Simulation summary

As measured, GeSe (Pnma) has a smallest direct gap of 1.52 eV (nanostructure, 4 layers, diffuse reflectance). Calculations on a sheet of α-GeSe (space group Pnma) (2 layers) with HSE06@PBE yield a theoretical smallest direct gap of 1.500 eV. With MACE-MPA-0 (machine-learned potential), we obtain for ordered BaZr0.5Hf0.25Ti0.25O3 (space group I4mm) a volume of 14.7 Å³ per atom. With EAM (force field), we obtain for Co2AlFe (space group P4/mmm) a bulk modulus of 166 GPa. Calculations on Bi5Si3 (bismuth silicide) (space group Pm-3m) with PBEsol yield a highest zone-centre vibration of the computed cell of 133.8 cm⁻¹. Calculations on a (1 0 0) slab of CaPd2Si2 (calcium palladium silicide) (space group I4/mmm) (6.2 Å film) with PBEsol yield a mean distance to the nearest neighbour of 2.515 Å, a distance between the film's outermost nuclei of 4.324 Å and a shortest distance between two atoms of 2.338 Å. Calculations on a neutral Si vacancy (site 3 of 4) in TiTaSi4 (space group Amm2) (30-atom cell, from the pure elements) with r2SCAN yield a formation energy of 0.19 eV. In the lab, MgGeP2 (sphalerite, F-43m) shows a band gap of 2.0 eV. Calculations on chalcopyrite MgGeP2 with HSE06@PBE yield a theoretical band gap of 2.10 eV. Calculations on a (0 1 0) slab of MnCoP (manganese cobalt phosphide) (space group Pnma) (5.1 Å film) with r2SCAN (remark: doubtful: it includes the strain energy of another functional's geometry) yield a surface energy of 2.21 J/m². Calculations on a neutral tungsten vacancy (V_W) in a sheet of NbWS3Se (36-atom cell, from the pure elements) with PBE yield a formation energy of 5.18 eV. With PBE, we obtain for an ordered W0.5Mo0.5(0 1 0) slab (space group Cmmm) (8.9 Å film) (remark: doubtful: it includes the strain energy of another functional's geometry) a surface energy of 3.09 J/m². In the lab, Ta2O5 (phase not stated) shows a band gap of 3.9 eV. With HSE06@PBE, we obtain for Ta2O5 (space group Pbam) a theoretical band gap of 4.83 eV. In experiments on BaCd2As2 (P-3m1), the band gap is 0.4 eV (CaAl2Si2-type trigonal, ceramic, four-probe electrical resistivity versus temperature). With HSE06, we obtain for CaAl2Si2-type BaCd2As2 (space group P-3m1) a theoretical smallest direct gap of 0.886 eV.